First-principles data

B19 WIr (+1.6% isotropic strain within the (001) plane) was studied in PET-OMat-S (machine-learned potential) (remark: without LO-TO splitting), where its highest optical phonon frequency at Γ equals 180 cm-1.
In experiments on unstrained ZnTe (F-43m), the highest zone-centre phonon is 176.8 cm⁻¹ (inelastic neutron scattering at room temperature). Within r²SCAN, sphalerite ZnTe (uniaxially strained by -0.8% along [111]) (remark: without LO-TO splitting) is found to have a highest optical phonon frequency at Γ of 179 cm-1.
Pt3Ni2In [P4/mmm] was studied in HSE06 (remark: doubtful: the run may have ended in a false, metastable or unconverged electronic or spin state; without LO-TO splitting), where its highest optical phonon frequency at Γ equals 242 cm-1.
high-pressure orthorhombic FeP4 was studied in r²SCAN (remark: without LO-TO splitting), where its highest optical phonon frequency at Γ equals 524 cm-1.
δ′-NbN [P63/mmc] (uniaxially strained by +1.5% along [1-100]) was studied in PBEsol (remark: without LO-TO splitting), where its highest optical phonon frequency at Γ equals 656 cm-1.
chalcopyrite CdSnP2 [I-42d] (+2.25% shear strain between [001] and [100]) was studied in HSE06 (remark: without LO-TO splitting), where its highest optical phonon frequency at Γ equals 353 cm-1.
Hg2ZnSe3 [P3m1] (at 2 GPa) was studied in r²SCAN (remark: without LO-TO splitting), where its highest optical phonon frequency at Γ equals 224 cm-1.
IrAuCu2 [R3m] (with the lattice vectors of NiAuCu2) was studied in PBEsol (remark: without LO-TO splitting), where its highest optical phonon frequency at Γ equals 308 cm-1.
TlSbF4 [C2] (+1% biaxial strain in the (001) plane) was studied in HISS (remark: without LO-TO splitting), where its highest optical phonon frequency at Γ equals 552 cm-1.
LuMn2Si2 [I4/mmm] was studied in MACE-MPA-0 (machine-learned potential) (remark: without LO-TO splitting), where its highest optical phonon frequency at Γ equals 367 cm-1.
As measured, unstrained HfO2 (P21/c) has a highest zone-centre phonon of 773 cm⁻¹ (Raman scattering). anatase HfO2 (uniaxially strained by +1% along [001]) was studied in PBEsol (remark: without LO-TO splitting), where its highest optical phonon frequency at Γ equals 663 cm-1.
Within PBEsol, MgZn4SSe4 [R3m] (pressurized to 3 GPa) (remark: without LO-TO splitting) is found to have a highest optical phonon frequency at Γ of 355 cm-1.
LiLa2AuO2Se2 [P-4m2] was studied in vdW-DF-C09 (remark: without LO-TO splitting), where its highest optical phonon frequency at Γ equals 446 cm-1.
Within PBEsol, TiCu2Pt [P4mm] (remark: without LO-TO splitting) is found to have a highest optical phonon frequency at Γ of 251 cm-1.
RbCdCl3 [P63/mmc] was studied in HSE06 (remark: without LO-TO splitting), where its highest optical phonon frequency at Γ equals 252 cm-1.
PdMgF6 [R-3] (with the lattice vectors of PdZnF6) was studied in r²SCAN (remark: without LO-TO splitting), where its highest optical phonon frequency at Γ equals 605 cm-1.